Calculated properties

We ran DFT-LDA on Ge1 Mg1 N2 (No. 160) (remark: without LO-TO splitting) and found that its highest zone-center phonon frequency is 839 cm⁻¹. We ran HSE06@PBE on Zn4Te3Se (P-43m) and found that its computed band gap is 1.97 eV. When Cd1 Ti2 (No. 139) (-0.8% biaxial strain in the (001) plane) is calculated with DFT (PBEsol), the resistivity times mean free path, ρλ (in the basal plane) is 13.07 10⁻¹⁶ Ω m², the resistivity times mean free path, ρλ (along c) is 27.58 10⁻¹⁶ Ω m², the energy relative to the unstrained cell is 1.099 meV/atom and the mean in-plane stress, positive in tension is -1.431 GPa. When Lu (P63/mmc) (+1% uniaxial strain along [0001]) is calculated with r2SCAN meta-GGA, the resistivity times mean free path, ρλ (in the basal plane) is 15.74 10⁻¹⁶ Ω m², the resistivity times mean free path, ρλ (along c) is 5.848 10⁻¹⁶ Ω m², the energy relative to the unstrained cell is 0.759 meV/atom and the uniaxial stress, positive in tension is 0.838 GPa. When NaNGeO (R3m) is calculated with WC, the lowest optical phonon at the zone centre (negative if imaginary) is 47.87 cm⁻¹. When tetragonal Pt₂Si (+3% biaxial strain in the (001) plane, other dimensions held) is calculated with r2SCAN meta-GGA, the lowest optical phonon at the zone centre (negative if imaginary) is 125.7 cm⁻¹. We ran DFT (PBEsol) on RbN3 (P4/mmm) (at 8 GPa) and found that its lowest optical phonon at the zone centre (negative if imaginary) is 152.9 cm⁻¹. When Mg4Ag3AuSb4 (P-43m) is calculated with DFT (PBEsol), the formation energy is -0.30 eV per atom. We ran DFT (PBEsol) on Te1 Zn1 (+2% uniaxial strain along [111]) and found that its volume is 28.2 Å³ per atom. Experiment gives unstrained Te1 Zn1 (F-43m) a volume of 28.08 Å³/atom (diffraction). We ran SevenNet-0 (machine-learned potential) on ZrNbSi2 (R-3m) (remark: doubtful: it relaxed to a cell whose proportions differ from the given one's by over 8%) and found that its elastic constant C44 is 99.67 GPa, its Poisson's ratio (Hill average) is 0.382, its longitudinal speed of sound in a polycrystal is 5.882 km/s, its transverse speed of sound in a polycrystal is 2.570 km/s and its elastic Debye temperature is 329.4 K. When Al1 H3 (No. 167) (at 6 GPa) is calculated with DFT (PBEsol), the shear modulus (Hill average) is 59.82 GPa, the Young's modulus (Hill average) is 137.7 GPa, the elastic constant C11 is 133.9 GPa, the elastic constant C12 is 12.41 GPa and the elastic constant C13 is 37.11 GPa. We ran DFT (PBEsol) on C1 Li2 N2 (No. 139) and found that its volume is 11.7 Å³ per atom. Measurements on it find a volume of 11.78 Å³/atom (diffraction).